First-principles data

formula & symmetry & case & functional & remark & result & measured \\
\hline
Fe$_{8}$Ge$_{3}$O$_{16}$ & P1 & transition: Curie & r2SCAN+U fit to orders & - & MFA Curie temperature from a fit to different magnetic orderings 699 K; θ$_{CW}$ (fit to energies of magnetic configurations) -280 K; magnon bandwidth W from a fit to the energies of magnetic configurations 138 meV; spin-wave stiffness constant from a fit to the energies of magnetic configurations 90 meV Å² & - \\
As$_{6}$Ba$_{3}$Mn$_{9}$Sb$_{2}$ & I-4m2 & - & r2SCAN+rVV10 & - & theoretical smallest direct gap 0.46 eV & - \\
Cs$_{2}$F$_{6}$Ge & Fm-3m & - & DFT (r2SCAN) & - & magnetization M 0.00 Bohr magnetons per atom & - \\
LuFeCo & Imma & transition: Curie & r2SCAN linear response, mean field & - & mean-field Curie temperature from linear-response theory 1769 K & - \\
CaCdO2 & P4/mmm & - & hybrid DFT (HSE06) & - & theoretical smallest direct gap 2.79 eV & Cd0.5Ca0.5O (alloy, Fm-3m): optical gap 2.83 eV \\
MnMoN$_{2}$ & Pbcm & - & DFT (r2SCAN) & - & bulk elastic modulus 252 GPa & - \\
MnAs2O4 & P21 & - & r2SCAN+U & - & theoretical smallest direct gap 3.90 eV & - \\
Cs$_{2}$F$_{6}$MgV & Fm-3m & - & DFT (r2SCAN) & - & magnetization M 0.30 Bohr magnetons per atom & - \\
Li$_{7}$MoO$_{24}$Tc$_{5}$ & Pmn2$_{1}$ & - & hybrid DFT (HSE06) & - & theoretical band gap 3.67 eV & - \\
Ca$_{2}$LuNbO$_{6}$ & R3 & - & r2SCANh & - & V/N 13.1 Å^3/atom & - \\
CoNiPt$_{6}$ & Fm-3m & - & DFT (r2SCAN) & - & magnetization M 0.61 Bohr magnetons per atom & - \\
HfMgRb$_{2}$S$_{4}$ & C2 & - & hybrid DFT (HSE06) & - & theoretical smallest direct gap 4.14 eV & - \\
CuF$_{4}$Pb & P4/mbm & - & r2SCAN+rVV10 & - & magnetization M 0.00 Bohr magnetons per atom & - \\
Mo$_{2}$O$_{7}$Sr & Ibam & - & DFT (r2SCAN) & - & formation energy from the elements -2.42 eV/atom & - \\
Ag2WO4 & Fmm2 & - & hybrid DFT (HSE06) & - & V/N 14.4 Å^3/atom & - \\
Ag$_{2}$CoTe$_{2}$ & Ibam & - & DFT (r2SCAN) & - & V/N 21.8 Å^3/atom & - \\
CI$_{2}$La$_{2}$ & P2/m & - & r2SCAN+rVV10 & - & theoretical smallest direct gap 0.20 eV & - \\
CoFe$_{2}$Sn$_{3}$ & Cmmm & - & DFT (PBE) & - & V/N 17.7 Å^3/atom & - \\
CrCs$_{2}$F$_{6}$Tl & Fm-3m & - & r2SCAN+U & the magnetic order is undecided & magnetization M 0.00 Bohr magnetons per atom & - \\
Ac$_{4}$O$_{5}$Te & I-4m2 & - & DFT (r2SCAN) & - & magnetization M 0.00 Bohr magnetons per atom & - \\
K6Ca(NO3)8 & R3m & - & r2SCANh & - & ρ 2.13 g/cm3; signed distance to the hull of all other phases (positive above) 20 meV per atom & - \\
Cl$_{6}$Cs$_{2}$KY & Fm-3m & - & hybrid DFT (HSE06) & - & theoretical smallest direct gap 6.44 eV; ρ 2.81 g/cm3; signed distance to the hull of all other phases (positive above) 11 meV per atom & - \\
HfV$_{2}$ & I4$_{1}$/amd & no spin & DFT (r2SCAN) & - & formation energy from the elements 0.06 eV/atom & - \\
As$_{2}$BaCuMn & P4$_{2}$/mmc & - & DFT (r2SCAN) & - & ρ 6.07 g/cm3; signed distance to the hull of all other phases (positive above) 8 meV per atom; E$_{coh}$ per atom 3.78 eV/atom; density of states at the Fermi level 0.25 per eV per atom & - \\